Crystal & Symmetry & System & experiment & Functional & Result \\
\hline
FePtNi4 & P2/m & - & - & DFT (r2SCAN) & length of lattice vector a 3.612 angstrom; cell parameter along the b axis 3.634 angstrom; lattice parameter c 5.639 angstrom; density ρ 11.51 g/cc; average nearest-neighbour interatomic distance 2.500 angstrom; average nearest-neighbor distance around Fe (CN = 12) 2.568 angstrom \\
Zn₂SiO₄-III & Pnma & +1% isotropic strain within the (010) plane & Zn2SiO4 (Pnma): a = 10.29, b = 6.671, c = 5.069 Å (synchrotron powder XRD, on the paper's own axes); unstrained Zn2SiO4 (willemite, R-3): density 4 g/cm³ (specific gravity) & DFT (r2SCAN) & length of lattice vector a 10.38 angstrom; cell parameter along the b axis 6.593 angstrom; lattice parameter c 5.115 angstrom; density ρ 4.227 g/cc; average nearest-neighbour interatomic distance 1.726 angstrom; shortest center-to-vertex distance in the O coordination polyhedron 1.630 angstrom \\
Sn₃InO & Pm3̄m & - & - & DFT (r2SCAN) & length of lattice vector a 4.867 angstrom; density ρ 7.014 g/cc; average nearest-neighbour interatomic distance 2.635 angstrom; shortest center-to-vertex distance in the Sn coordination polyhedron 2.434 angstrom; longest Sn–X distance (X = first-shell neighbor) 2.434 angstrom \\
CsRbCa₂Bi₂ & P4mm & - & - & DFT (r2SCAN) & length of lattice vector a 5.495 angstrom; lattice parameter c 8.826 angstrom; density ρ 4.464 g/cc; average nearest-neighbour interatomic distance 3.461 angstrom \\
Pt3S2Se2Te2 & Cm & - & - & DFT-PBEsol & length of lattice vector a 19.68 angstrom; cell parameter along the b axis 3.780 angstrom; lattice parameter c 4.979 angstrom; density ρ 9.530 g/cc; average nearest-neighbour interatomic distance 2.487 angstrom; ∠(a, c) of the conventional cell 91.36 deg \\
BaMg2Bi2 & I4/mmm & - & BaMg2Bi2 (Al2CaSi2 type, P-3m1): density 5.95 g/cm³ (X-ray density) & DFT (r2SCAN) & length of lattice vector a 4.655 angstrom; lattice parameter c 15.06 angstrom; density ρ 6.148 g/cc; average nearest-neighbour interatomic distance 3.129 angstrom \\
Cd₅Hg₃S₈ & P3m1 & - & - & hybrid DFT (HSE06) & length of lattice vector a 4.178 angstrom; lattice parameter c 27.18 angstrom; density ρ 5.740 g/cc; average nearest-neighbour interatomic distance 2.553 angstrom; shortest center-to-vertex distance in the Cd coordination polyhedron 2.548 angstrom; longest Cd–X distance (X = first-shell neighbor) 2.560 angstrom \\
AlBP₂ & R3m & at a pressure of 6 GPa & - & DFT (r2SCAN) & length of lattice vector a 3.459 angstrom; lattice parameter c 17.62 angstrom; density ρ 2.721 g/cc; average nearest-neighbour interatomic distance 2.054 angstrom; shortest center-to-vertex distance in the P coordination polyhedron 1.949 angstrom; longest P–X distance (X = first-shell neighbor) 2.328 angstrom \\
Cu₄Ni₂Sn₃Sb₃ & R32 & - & - & DFT (r2SCAN) & length of lattice vector a 7.076 angstrom; lattice parameter c 15.10 angstrom; density ρ 8.314 g/cc; average nearest-neighbour interatomic distance 2.560 angstrom; shortest center-to-vertex distance in the Sn coordination polyhedron 2.653 angstrom; longest Sn–X distance (X = first-shell neighbor) 2.715 angstrom \\
Pt3Cu2 & R-3m & - & - & DFT (r2SCAN) & length of lattice vector a 2.716 angstrom; lattice parameter c 32.78 angstrom; density ρ 16.94 g/cc; average nearest-neighbour interatomic distance 2.633 angstrom; shortest center-to-vertex distance in the Cu coordination polyhedron 2.630 angstrom; longest Cu–X distance (X = first-shell neighbor) 2.716 angstrom \\
RbAgS & P6̄m2 & - & - & DFT (r2SCAN) & length of lattice vector a 4.373 angstrom; lattice parameter c 4.911 angstrom; density ρ 4.602 g/cc; average nearest-neighbour interatomic distance 2.857 angstrom \\
MgSc2GeO6 & P-3m1 & -1.6% biaxial strain in the (0001) plane & - & DFT (r2SCAN) & length of lattice vector a 3.159 angstrom; lattice parameter c 13.76 angstrom; density ρ 3.950 g/cc; average nearest-neighbour interatomic distance 1.961 angstrom; shortest center-to-vertex distance in the O coordination polyhedron 1.888 angstrom; longest O–X distance (X = first-shell neighbor) 2.013 angstrom \\